[DFT-LDA] tetragonal dimagnesium titanate, -4.5% biaxial strain in the (001) plane, other dimensions held: computed smallest direct gap = 3.553 eV
[DFT (PBE)] D022 zirconium trialuminide: density = 4.041 g/cm³, mean distance to the nearest neighbour = 2.800 Å, lattice constant a = 3.960 Å, lattice constant c = 9.025 Å, mean distance from the Zr site to its 12 nearest neighbours = 2.934 Å [experiment: ZrAl3 (tetragonal, I4/mmm): density 4.1 g/cm³]
[DFT-LDA] Ge2Ga2Te5 [Cm]: density of states within about 0.2 eV of the Fermi level = 0.321 states/eV per atom
[MACE-MPA-0 (machine-learned potential)] LuScSi2O7 [C2], +1.6% biaxial strain in the (010) plane, other dimensions held: energy relative to the unstrained cell = 7.044 meV/atom, mean in-plane stress, positive in tension = 5.574 GPa
[DFT (PBEsol)] ordered LiTa0.5Nb0.5O3 [R-3], +1.6% biaxial strain in the (0001) plane: volume = 11 Å³ per atom
[vdW-DF-cx] Ni2Ge [Pnma]: density of states within about 0.4 eV of the Fermi level = 0.465 states/eV per atom
[SevenNet-0 (machine-learned potential)] YScGa2O6 [P2_1/c]: volume = 12 Å³ per atom
[DFT (PBE)] high quartz (silicon(IV) oxide), +1% biaxial strain in the (0001) plane: strain normal to the (0001) plane = -1.200 %
[HSE03] Ca3WO6 (tricalcium tungstate) [R-3]: computed band gap = 4.4 eV [experiment: Ca3WO6 (P21/c): band gap 3.6 eV (powder, diffuse reflectance)]
[hybrid DFT (HSE06)] KCr3O8 [C2/m], +2% uniaxial strain along [001]: net moment = 0.2 μB per atom
[DFT (r2SCAN)] ordered Sn0.375Si0.125Ge0.5 [P3m1]: lattice constant a = 4.225 Å, lattice constant c = 13.91 Å, density = 5.211 g/cm³, mean distance to the nearest neighbour = 2.548 Å
[HSE06@PBE] CdZnTe2 [R3m]: computed band gap = 1.5 eV
[DFT (PBE)] Ba2LaSbO6 [R-3], -2% biaxial strain in the (0001) plane (remark: without LO-TO splitting): top optical phonon = 695 cm⁻¹
[DFT (PBE)] BaAu4P2 [R-3m]: density = 10.90 g/cm³, mean distance to the nearest neighbour = 2.674 Å, lattice constant a = 4.510 Å, lattice constant c = 25.62 Å, mean distance from the P site to its 4 nearest neighbours = 2.587 Å
[BLYP] NbCu [P-6m2]: density of states within about 0.2 eV of the Fermi level = 0.884 states/eV per atom, mean Fermi velocity = 4.871 10⁵ m/s
[GFN1-xTB (tight binding)] In2GaAlN4 [P3m1], P3m1 order with 10% unlike pairs: energy relative to the P3m1 order with 20% unlike pairs = 26.65 meV/atom